Simulation summary

LDA gives ordered Sr0.5Ca0.5AuGa [P-3m1, no. 164] a volume of 22 Å^3/atom. HSE06 gives K3TeF [Pm-3m, no. 221] a calculated smallest valence-to-conduction band gap at the same k-point of 3.286 eV. HSE06 predicts that TaAs [P-62m] has a lowest zone-center optical phonon frequency (negative if imaginary) of 27.84 cm-1. PBEsol predicts that Sr2TlTaO6 [C2/m] has a θD^el of 352.1 K. r2SCAN predicts that Rb2KInBr4 [P2/m, no. 10] (+2% uniaxial strain along [001], other dimensions held) has a lowest zone-center optical phonon frequency (negative if imaginary) of 23.78 cm-1, a one-third of the trace of the high-frequency dielectric tensor of 2.899 and a directionally averaged long-wavelength refractive index of 1.703. HSE06 predicts that ScHfSnN [P-6m2, no. 187] (remark: doubtful: it includes the strain energy of another functional's geometry) has an enthalpy of formation of -1.2 eV/atom. LDA predicts that Li2AgInCl6 [R3] (remark: doubtful: it includes the strain energy of another functional's geometry) has an enthalpy of formation of -1.4 eV/atom. r2SCAN gives RhAg5 [P4/mmm, no. 123] a mass per unit volume of 10.69 g/cm³, an avg. NN distance rNN of 2.829 Å, a cell length a of 2.831 Å, a lattice constant c of 12.45 Å and an average nearest-neighbor distance at the 12-coordinate Ag site of 2.874 Å. PBEsol predicts that Sn3Si2Ge [Imm2, no. 44] has a compression modulus of 59 GPa. PET-OMat-S (machine-learned potential) gives ordered Mg0.25Zn0.75Se0.25Te0.5S0.25 [Pm, no. 6] a compression modulus of 45 GPa. r2SCAN predicts that NiAu2Zn [I-4m2, no. 119] has a volume of 15 Å^3/atom. WC gives ordered AgGaS0.5Te1.5 [C2, no. 5] a lowest zone-center optical phonon frequency (negative if imaginary) of 24.36 cm-1. r2SCAN gives ZrPd2Al [Immm] (remark: doubtful: a reported test of magnetic order or of stability may not show what is said of it) a cell length a of 4.602 Å, a b lattice parameter of 4.454 Å and a lattice constant c of 6.471 Å. LDA gives TiCuPtAl [F-43m] a density of states N(E) averaged over approximately EF ± 0.2 eV of 0.424 states/eV per atom and a Fermi velocity averaged over the Fermi surface of 2.617 10⁵ m/s. HSE06 predicts that InGa2Al2As5 [I-4m2] has a volume of 24 Å^3/atom. r2SCAN gives NaTaO2 [P6_3/mmc, no. 194] a lowest zone-center optical phonon frequency (negative if imaginary) of 60.19 cm-1, a one-third of the trace of the high-frequency dielectric tensor of 6.992 and a directionally averaged long-wavelength refractive index of 2.644. PBEsol predicts that ordered In0.5Ga0.5YN2 [R3m, no. 160] (+3.6% uniaxial strain along [11-20], other dimensions held) (remark: doubtful) has a static k value of 15. MACE-MPA-0 (machine-learned potential) predicts that NiInSn [I4/mmm, no. 139] has an enthalpy of formation of -0.1 eV/atom. GW (G₀W₀@PBEsol) gives tetragonal scheelite BiVO4 [I4_1/a, no. 88] (+2% biaxial strain in the (001) plane) a calculated energy gap of 3.5 eV. HSE06 gives LaZnAsN [R3m] a volume of 21 Å^3/atom. PET-OMat-S (machine-learned potential) predicts that Ti2WNi [Fm-3m] has a compression modulus of 169 GPa. rVV10 predicts that ZrSn3Te8 [R-3m] (remark: without LO-TO splitting) has a highest-frequency Γ mode without LO–TO splitting of 174 cm-1. PBEsol gives Y5Mg [P-6m2] a compression modulus of 40 GPa. Measurements on V3Ga (Pm-3n) find a band gap of 0 eV (β, Cr3Si type, a metal, no gap). WC predicts that A15 V3Ga has a calculated energy gap of 0.0 eV. r2SCAN gives BAl2N3 [Cc, no. 9] a volume of 9 Å^3/atom. r2SCAN gives Al4BAs3Sb2 [R3m, no. 160] (at 2 GPa) a cell length a of 4.009 Å, a lattice constant c of 49.67 Å, a mass per unit volume of 4.229 g/cm³, an avg. NN distance rNN of 2.394 Å, a shortest bond length from As to its first coordination sphere of 2.067 Å and a first-shell As bond distance (max.) of 2.448 Å. Measurements on ScVO4 (I41/amd) find a volume of 11.72 Å³/atom (diffraction). LDA predicts that zircon-type ScVO4 has a volume of 11 Å^3/atom. HSE06 predicts that SrAgSn3 [I4mm, no. 107] (remark: without LO-TO splitting) has a highest-frequency Γ mode without LO–TO splitting of 175 cm-1. MACE-MPA-0 (machine-learned potential) predicts that FeB-type TiSi (-0.5% biaxial strain in the (001) plane) has a volume of 15 Å^3/atom. r2SCAN predicts that ordered GaAs0.8Sb0.2 [R3m, no. 160] (at 6 GPa) has a lowest zone-center optical phonon frequency (negative if imaginary) of 37.93 cm-1. LDA predicts that HfNb2Mo [Immm, no. 71] has a density of states N(E) averaged over approximately EF ± 0.2 eV of 1.130 states/eV per atom and a Fermi velocity averaged over the Fermi surface of 4.137 10⁵ m/s. HSE06 predicts that monoclinic Ga2S3 has a lowest zone-center optical phonon frequency (negative if imaginary) of 73.41 cm-1.